Simulation summary

vdW-DF3-opt2 predicts that Cd4ZnSeTe4 [R3m] (remark: doubtful: it includes the strain energy of another functional's geometry) has a heat of formation of -0.40 eV/atom.
DFT (PBEsol) predicts that Ga2AlP3 [P3m1] has a lattice parameter along the a axis of 3.853 Å and a lattice parameter c of 18.86 Å.
DFT (r2SCAN) predicts that a (11-20)-oriented film of PdPtLa2 (~8 Å slab cut parallel to the {110} planes of the cubic parent structure) has an electron work function of 3.19 eV.
DFT (PBEsol) predicts that ZrCu9Zn2 [C2/m] has a density of states within about 0.4 eV of the Fermi energy of 0.483 states/eV per atom.
hybrid DFT (HSE06) predicts that As substituting for Te in Pb2CdSeTe2 [P-3m1] (1 in 8) (remark: doubtful: it includes the strain energy of another functional's geometry) has a substitutional energy of 1.65 eV.
SOGGA gives the (101) surface of Sr2BiF2 [I4/mmm] (3.9 Å film) an electron work function of 2.88 eV.
DFT (r2SCAN) predicts that orthorhombic Cu2Co2YMg [Imm2] has a net magnetization of 0.31 μB per atom.
As measured, Nb2O5 (C2/c) has a volume of 11.91 Å³/atom (diffraction). PET-OMat-S (machine-learned potential) predicts that monoclinic Nb2O5 [C2/m] (remark: doubtful: a label or description may not fit the structure that was computed) has a cell volume per atom of 18.8 A^3/atom.
DFT (LDA) gives a (0 0 1)-oriented surface of cubic ReNaF6 [Fm-3m] (12.6 Å slab) a density of states within about 0.2 eV of the Fermi energy of 1.178 states/eV per atom, a spin polarization near EF of 46.65 % and a max. atomic spin moment ms of 1.421 μ_B.
TPSS gives a two-dimensional crystal of rhombohedral GeSe [R-3m] (number of layers: 3) an electron band mass of 0.28 m₀.
DFT (PBEsol) predicts that Ge2C [I41/amd] has a density of states within about 0.4 eV of the Fermi energy of 0.194 states/eV per atom.
DFT (PBEsol) gives orthorhombic Al3Cu2NiZrSc2 [Amm2] a cell volume per atom of 16.0 A^3/atom.
GFN1-xTB (tight binding) gives monoclinic AlB6P5As2 [Cm] a density of states within about 0.4 eV of the Fermi energy of 0.163 states/eV per atom.
hybrid DFT (HSE06) predicts that the Mg_In defect (next to 1 P and 3 Sb) in rhombohedral Al3In2P3Sb2 [R3m] (1 in every 8 substituted) has a theoretical ε(lowest unoccupied) − ε(highest occupied) of 0.000 eV.
HISS gives the neutral V_Zn defect in hexagonal ordered Mg0.875Zn0.125 [P-6m2] (48-atom host supercell) (remark: doubtful) a density of states within about 0.4 eV of the Fermi energy of 0.272 states/eV per atom.
hybrid DFT (HSE06) predicts that a (1 0 0)-oriented surface of orthorhombic CoZrSi [Pnma] (12.8 Å slab) has a theoretical bandgap of 0.00 eV.
r2SCAN+D3(BJ) gives the neutral V_La defect in orthorhombic LaPSe [Pnma] (24-atom host supercell) a theoretical ε(lowest unoccupied) − ε(highest occupied) of 0.000 eV.
DFT (PBEsol) predicts that the (11-20) surface of NaLaSe2 [R-3m] (13.0 Å film) has a γ_surf of 0.72 J/m^2.
WC predicts that monoclinic NbRb2F2Br4 [C2/m] (remark: doubtful: a missing or small moment may come from starting with too little spin, or none) has a density of states within about 0.2 eV of the Fermi energy of 0.481 states/eV per atom.
r2SCAN+D3(BJ) predicts that the Br_Te defect (site 1 of 3) in triclinic Ga8Te3Se4S [P1] (1 in every 6 substituted) has a theoretical widest band gap in the vicinity of the Fermi level of 0.461 eV and a theoretical ε(lowest unoccupied) − ε(highest occupied) of 0.000 eV.
DFT (r2SCAN) gives As substituting for Se (site 4 of 6) in Cu3GaAl2Se6 [C2] (1 in 12) a lattice parameter along the a axis of 7.897 Å, a lattice parameter b of 11.08 Å, a lattice parameter c of 12.54 Å, a mean distance between the dopant and its 4 nearest neighbours of 2.365 Å and a ΔV_atom/V_atom of 0.107 %.
HSE06+D3(BJ) predicts that the Br_S defect (site 1 of 8) in trigonal SnZr2HfS8 [P3m1] (1 in every 24 substituted) has a theoretical ε(lowest unoccupied) − ε(highest occupied) of 0.000 eV.
GAM predicts that monoclinic Ba2Mg4SbAsBi2 [Cm] has an energy of mixing ΔE_mix (reference states: BaMg2SbBi and BaMg2AsBi, both in space group P3m1) of 3.181 meV/atom.
hybrid DFT (HSE06) predicts that orthorhombic Co2RuInC [Cmmm] has a density of states within about 0.4 eV of the Fermi energy of 0.263 states/eV per atom, a spin polarization near EF of 7.05 % and a max. atomic spin moment ms of 1.596 μ_B.
DFT (PBEsol) predicts that the neutral Nb_Al defect in tetragonal AlMn5Nb4 [P4/mmm] (40-atom host supercell) has a density of states within about 0.4 eV of the Fermi energy of 0.826 states/eV per atom.
DFT (r2SCAN) predicts that the (010) surface of KLi2Sb [Pmmn] (14.0 Å film) has a CBM depth below vacuum of 1.67 eV.
hybrid DFT (HSE06) predicts that a neutral Cd vacancy in MgCdZn4Te6 [P3m1] (48-atom cell, from the pure elements) (remark: doubtful: it includes the strain energy of another functional's geometry) has an E_f of 3.04 eV.
OFR2 predicts that the Pt_Ag defect in monoclinic Al5Ga2Ag [C2/m] (1 in every 4 substituted) has a density of states within about 0.4 eV of the Fermi energy of 0.347 states/eV per atom.
MS-PBEl predicts that the N_O defect (3-fold site) in trigonal Mo2NaK3O8 [P-3m1] (1 in every 24 substituted) (remark: doubtful: it includes the strain energy of another functional's geometry) has a substitutional energy of 5.02 eV.
DFT (r2SCAN) predicts that the Pt_Ni defect in rhombohedral NiCoHfSi3 [R3m] (1 in every 4 substituted) (remark: doubtful: the average over energy may be far from the value at the Fermi level itself, and can even change the other way) has a density of states within about 0.4 eV of the Fermi energy of 0.310 states/eV per atom.
HISS gives tetragonal Pt2FeTa [I4/mmm] a density of states within about 0.2 eV of the Fermi energy of 0.280 states/eV per atom, a spin polarization near EF of -57.74 % and a max. atomic spin moment ms of 3.272 μ_B.
HSEsol gives the (110) surface of Ti3W2Zn [P4/mmm] (9.0 Å film) (remark: doubtful: it includes the strain energy of another functional's geometry) a γ_surf of 2.61 J/m^2.